H4PtSr2 (I4/mmm), -1% (001) biaxial strain | LDA+SOC (remark: without LO-TO splitting) | highest zone-center phonon: 2001 cm⁻¹
Au2InGaTe4 (I-4), at 8 GPa | DFT-PBEsol (remark: without LO-TO splitting) | highest zone-center phonon: 234 cm⁻¹
HfMoNb (Imma) | SevenNet-0 (machine-learned potential) (remark: without LO-TO splitting) | highest zone-center phonon: 211 cm⁻¹
CsO2Sc (R-3m) | SG4 (remark: without LO-TO splitting) | highest zone-center phonon: 494 cm⁻¹
Cd3PbTe4 (Pmm2) | DFT-r2SCAN (remark: without LO-TO splitting) | highest zone-center phonon: 144 cm⁻¹
ordered Mg2In0.5Ga0.5PN4 (Pm) | DFT-r2SCAN (remark: without LO-TO splitting) | highest zone-center phonon: 933 cm⁻¹
MgO (R3m), at the lattice parameters of ZnO | DFT-PBEsol (remark: without LO-TO splitting) | highest zone-center phonon: 660 cm⁻¹; vs experimental value: unstrained MgO (rocksalt, Fm-3m): highest zone-centre phonon 396.5 cm⁻¹ (single crystal, 295 K, infrared reflectance)
HfZrO (P3m1) | DFT-PBEsol (remark: without LO-TO splitting) | highest zone-center phonon: 415 cm⁻¹